Computed values

1. Rb2GeS3 (space group No. 12), +1.5% biaxial strain in the (001) plane: PET-OMat-S (machine-learned potential) volume per atom 33.1 Å³/atom [experimental value: unstrained Rb2GeS3 (C2/m): volume = 30.40 Å³/atom (296 K, diffraction)]
2. Ba2BiSbO6 (space group Fm-3m): r²SCAN volume per atom 15.8 Å³/atom [experimental value: volume = 15.79 Å³/atom (diffraction)]
3. VW2MoSi8 (space group No. 123): GGA-PBE volume per atom 13.4 Å³/atom
4. B27 titanium monosilicide, +0.8% uniaxial strain along [010]: PET-OMat-S (machine-learned potential) volume per atom 15.0 Å³/atom
5. HfZrTiN3 (space group Imm2): GGA-PBEsol volume per atom 10.9 Å³/atom
6. WHf2SiO8 (space group No. 156): MACE-MPA-0 (machine-learned potential) volume per atom 26.0 Å³/atom
7. MgCd4ZnTe6 (space group No. 8): PET-MAD-S 1.6+D3(BJ) (machine-learned potential) volume per atom 33.1 Å³/atom
8. vanadium nitride (VN) (space group No. 194): PET-OMat-S (machine-learned potential) volume per atom 8.7 Å³/atom [experimental value: VN (Fm-3m): volume = 8.77 Å³/atom (diffraction)]
9. TaLuS2 (space group No. 187): PET-OMAD-S (machine-learned potential) volume per atom 20.3 Å³/atom
10. SnGeSSe3 (space group No. 6), +0.8% biaxial strain in the (001) plane: PBE+D3(BJ) volume per atom 23.1 Å³/atom
11. ScInGa2O6 (space group No. 164): vdW-DF volume per atom 12.2 Å³/atom
12. PbMg2SeTe2 (space group Cm): SevenNet-0 (machine-learned potential) volume per atom 35.0 Å³/atom
13. PtAu2 (space group No. 63): GGA-PBE volume per atom 17.1 Å³/atom
14. SiO2 (space group Ama2): non-SCC DFTB (tight binding) volume per atom 14.1 Å³/atom [experimental value: SiO2 (P3121): volume = 12.58 Å³/atom (diffraction)]
15. AgGaSSe (space group C2), C2 order: GGA-PBE volume per atom 24.0 Å³/atom
16. Cd2Zn3SeTe4 (space group No. 160): GGA-PBEsol volume per atom 29.2 Å³/atom